Calculated properties

- Au₃Ta in P4/mmm: r2SCAN lattice constant a 2.934 Å, lattice constant c 8.119 Å, density 18.33 g/cm³, mean distance to the nearest neighbour 2.879 Å
- Al₄GaPSb₄ in R3m, +1% biaxial strain in the (0001) plane: r²SCAN+SOC energy relative to the unstrained cell 2.204 meV/atom, mean in-plane stress, positive in tension 1.268 GPa
- PbCs₂ClI₃Br₂ in Fmm2: r2SCAN (remark: doubtful: the cell and its end members may not have kept one structure) energy of mixing from Cs2PbClBr5 and Cs2PbClI5 in the I4mm structure 4.855 meV/atom
- WAl₂O₆ in P3̄1m, at 10 GPa: PET-MAD-S 1.6 (machine-learned potential) mean lattice thermal conductivity at 300 K 31.30 W/(m K), lattice thermal conductivity across the c axis at 300 K 30.04 W/(m K), lattice thermal conductivity along the c axis at 300 K 33.84 W/(m K), mean lattice thermal conductivity at 300 K with a single isotope of each element 31.72 W/(m K)
- Cu₄NiCo in P4/mmm: HSE06 net magnetic moment 0.48 μB per atom
- Ta2O5 in Pmmn, at 20 GPa: PET-OMat-S (machine-learned potential) volume 13.1 Å³ per atom [experiment: Ta2O5 (Pmmm) at ambient pressure: volume 12.73 Å³/atom (diffraction)]
- InAu₃ in Pmm2: PBEsol electron-phonon coupling constant λ 0.452, electrons' mean free path at 300 K 10.32 nm
- KAu2P2 in I4/mmm: HISS volume 19.6 Å³ per atom
- Al₂ZrSr₂BaO₉ in P3̄m1: PET-OMat-S (machine-learned potential) (remark: without LO-TO splitting) highest zone-center phonon frequency 746 cm⁻¹
- Ca4Ta2O9 in P63/m: r²SCAN+rVV10 calculated smallest direct gap 5.175 eV
- MgCdSe2 in P-4m2: PET-MAD-S 1.6 (machine-learned potential) mean lattice thermal conductivity at 300 K 8.609 W/(m K), lattice thermal conductivity across the c axis at 300 K 9.418 W/(m K), lattice thermal conductivity along the c axis at 300 K 6.992 W/(m K), mean lattice thermal conductivity at 300 K with a single isotope of each element 8.991 W/(m K)
- Mg2SnSiN4 in I-42m: PET-OMat-S+D3(BJ) (machine-learned potential) bulk modulus 154 GPa